Calculated properties

According to DFT-HSE06, BaCaN4 [C2] has a computed bandgap energy of 0.21 eV.
At the DFT-HSE06 level, TlRuBr6 (thallium ruthenium bromide) [C2/m] shows a computed bandgap energy of 1.24 eV.
According to DFT-r2SCAN, Zr4CoNiSb2 (zirconium cobalt nickel antimonide) [Pm] has a computed bandgap energy of 0.00 eV.
At the DFT-HSE06 level, CsCrO3Cl [Pnma] shows a computed bandgap energy of 4.39 eV.
According to DFT-HSE06, K2U3Te4O18 [P-1] has a computed bandgap energy of 3.63 eV.
At the DFT-r2SCAN level, the Ca-Y-Pd compound CaYPd [C2/m] shows a computed bandgap energy of 0.00 eV.
According to DFT-HSE06, C14H10N4S2 [P21/c] has a computed bandgap energy of 2.86 eV.
At the DFT-HSE06 level, the La-Y-Sc-Bi compound LaY2ScBi4 [P2/m] shows a computed bandgap energy of 0.00 eV.
At the DFT-HSE06 level, CsPbCo2Br8 (cesium lead cobalt bromide) [R-3] shows a computed bandgap energy of 0.28 eV.
According to DFT-r2SCAN, AgBi3O6 (silver bismuth oxide) [P21/c] has a computed bandgap energy of 1.30 eV.
According to GW (G0W0@HSE06), ZnInGeAs3 [Cm] has a computed bandgap energy of 0.42 eV.
According to r2SCAN+rVV10, RaSn5Br12 [C2/m] has a computed bandgap energy of 2.02 eV.
At the DFT-r2SCAN level, the Sc-Mg-In compound ScMg2In5 [I4/mmm] shows a computed bandgap energy of 0.00 eV.
Experiment gives Sr2TiO3F2 (P4/nmm) a band gap of 3.36 eV (powder, 295 K, diffuse reflectance). According to DFT-HSE06, Sr2TiO3F2 [P4/nmm] has a computed bandgap energy of 3.96 eV.
At the DFT-HSE06 level, K2Ni3Se4 [Fddd] shows a computed bandgap energy of 1.67 eV.
At the r2SCAN+U level, Fe5(PO4)4 [P-1] shows a computed bandgap energy of 1.12 eV.
According to DFT-HSE06, KCo3Fe(PO4)3 [Pnnm] has a computed bandgap energy of 3.18 eV.
According to DFT-HSE06, SrTeO3 [Pnma] has a computed bandgap energy of 4.74 eV.
According to DFT-HSE06, CsMnTiS3 (cesium manganese titanium sulfide) [P-1] has a computed bandgap energy of 1.76 eV.
According to DFT-r2SCAN, FrNa3Li12Ge4O16 [I4/m] has a computed bandgap energy of 4.63 eV.
According to r2SCAN+rVV10, La4CeP5 [I4/m] has a computed bandgap energy of 0.00 eV.
According to DFT-HSE06, Li5VO(PO4)2 [Ibam] has a computed bandgap energy of 3.07 eV.
According to DFT-HSE06, Na3ReO5 [P3121] has a computed bandgap energy of 4.01 eV.
According to DFT-HSE06, PtSO4 [Ibam] has a computed bandgap energy of 3.11 eV.
At the DFT-HSE06 level, AgAlGeTe4 [I-4] shows a computed bandgap energy of 1.12 eV.
At the DFT-HSE06 level, KBiCu2Cl6 (potassium bismuth copper chloride) [R-3] shows a computed bandgap energy of 3.43 eV.
According to DFT-r2SCAN, the Sc-Pt-Sn compound Sc4Pt3Sn [R-3m] has a computed bandgap energy of 0.00 eV.
At the DFT-r2SCAN level, Ca2CoB10 (calcium cobalt boride) [Pbam] shows a computed bandgap energy of 0.00 eV.
According to DFT-HSE06, NbMoSe4 (niobium molybdenum selenide) [P-6m2] has a computed bandgap energy of 0.17 eV.
At the GW (G0W0@r2SCAN) level, BaSO4 [Pnma] shows a computed bandgap energy of 9.59 eV.
At the DFT-HSE06 level, BaY2Se3 (barium yttrium selenide) [P-3m1] shows a computed bandgap energy of 0.00 eV.
At the DFT-HSE06 level, Tl2USnSe4 [P2/m] shows a computed bandgap energy of 1.07 eV.